We ran PBEsol on HfMnAu4 (C2/m) (shear strain of +4.5% between the [010] and [100] directions) (remark: without LO-TO splitting) and found that its highest Γ-point phonon frequency is 200 cm⁻¹. We ran HSE06 on BaSrGe2O6 (Fm-3m) and found that its volume per atom is 11.4 Å³ per atom. We ran LDA on VS2 (R-3m) (under biaxial strain of +1.6% in the (0001) plane) and found that its density of states within about 0.2 eV of the Fermi energy is 0.804 states/eV per atom, its avg. Fermi velocity v_F is 2.727 10⁵ m/s and its maximum spin magnetic moment on a single atom is 0.000 μ_B. We ran PET-OMat-S (machine-learned potential) on D03 Fe3Ga (pressure: 2 GPa) and found that its volume per atom is 11.6 Å³ per atom. In experiments on Fe3Ga (Pm-3m) at ambient pressure, the volume is 12.45 Å³/atom (diffraction).